DFT results

crystal & space group & system & functional & V/N [Å³/atom] & experiment \\
\hline
BaNi$_3$ & R$\bar{3}$m & +2% uniaxial deformation along [0001] & LDA & 18.3 & - \\
MoP & P63/mmc & - & r2SCAN-L & 14.6 & MoP (P-6m2): volume 14.35 Å³/atom (diffraction) \\
lithium orthovanadate (Li$_3$VO$_4$) & P$\bar{4}$3m & - & LDA+U & 10.0 & Li3VO4 (Pmn21): volume 10.65 Å³/atom (diffraction) \\
CrCo$_2$Ga & I4/mmm & - & r²SCAN & 11.4 & CrCo2Ga (Fm-3m): volume 12.23 Å³/atom (diffraction) \\